| Compound | Symmetry | Case | Method | Remark | Result | expt. |
|---|---|---|---|---|---|---|
| Ruddlesden-Popper Mo2Sr3O7 | - | - | GGA-PBE | - | lattice constant a 3.996 Å; lattice constant c 20.63 Å; density 5.712 g/cm³; mean distance to the nearest neighbour 2.147 Å; shortest distance from Sr to its first shell of neighbours 2.446 Å; longest distance from Sr to its first shell of neighbours 2.834 Å | a = 3.967, c = 20.588 Å (powder, X-ray diffraction) |
| Pt3CoTiSi10 | R3m, no. 160 | - | PET-OMat-S (machine-learned potential) | without LO-TO splitting | highest zone-center phonon 383 cm-1 | - |
| LuYCl6 | - | 2D sheet, in-plane ε_xx = ε_yy = +3% | GGA-PBEsol | - | energy relative to the unstrained cell 7.070 meV/atom; mean in-plane stress, positive in tension 0.741 N/m | - |
| Ge2HfN4 | Cc | +0.5% biaxial strain in the (100) plane | B3LYP | - | calculated band gap 3.04 eV | - |
| HfWO4 | P21/c, no. 14 | - | GGA-PBEsol | - | volume 11.8 Å³/atom | - |
| Nb4TaP5 | P-6m2, no. 187 | - | PET-MAD-S 1.6 (machine-learned potential) | - | volume 15.9 Å³/atom | - |
| AlAgSSe | R3m, no. 160 | (0001) in-plane biaxial strain of +3% | revPBE+D3(BJ) | without LO-TO splitting | highest zone-center phonon 523 cm-1 | - |
| Hf8N5 | P-4m2, no. 115 | +3.6% [001] uniaxial strain | rSCAN | - | density of states within about 0.4 eV of the Fermi level 0.414 states/eV per atom | - |
| AlB2-type chromium diboride | - | - | GGA-PBEsol | not the ground state | density 5.542 g/cm³; mean distance to the nearest neighbour 1.889 Å; lattice constant a 2.966 Å; lattice constant c 2.896 Å; mean distance from the Cr site to its 12 nearest neighbours 2.242 Å | density 5.16 g/cm³ (AlB2 type, X-ray density), a = 2.969, c = 3.066 Å (θ, AlB2 type) |
| trigermanium tetranitride (Ge3N4) | P31c, no. 159 | (0001) in-plane biaxial strain of -1% | GGA-PBEsol | - | energy relative to the unstrained cell 2.742 meV/atom; mean in-plane stress, positive in tension -3.488 GPa | - |
| AgNS3 | R3c, no. 161 | - | SevenNet-l3i5 (machine-learned potential) | - | formation energy 0.42 eV/atom | - |
| stishovite (silicon(IV) oxide) | - | under 4 GPa | PBE+D3(BJ) | - | enthalpy relative to the P63/mmc structure -178.3 meV/atom | - |
| Zr2SrBaO6 | R3m, no. 160 | (0001) in-plane biaxial strain of +0.75% | GGA-PBEsol | - | lattice constant a 5.922 Å; lattice constant c 14.35 Å; density 5.752 g/cm³; mean distance to the nearest neighbour 2.216 Å; shortest distance from Zr to its first shell of neighbours 2.066 Å; longest distance from Zr to its first shell of neighbours 2.109 Å | - |
| ZnCdMgS3 | P3m1, no. 156 | - | GGA-PBE | - | static dielectric constant 8.8 | - |
| NbTa | Cmmm, no. 65 | shear strain of +1.5% between the [010] and [001] directions | r²SCAN | - | density of states within about 0.2 eV of the Fermi level 1.344 states/eV per atom; mean Fermi velocity 5.525 10⁵ m/s; energy relative to the unstrained cell 0.727 meV/atom; shear stress 0.901 GPa | - |
| MnNa2F6 | Fm-3m, no. 225 | - | r²SCAN | doubtful | hole mass (harmonic mean over directions) 4.298 m_e | - |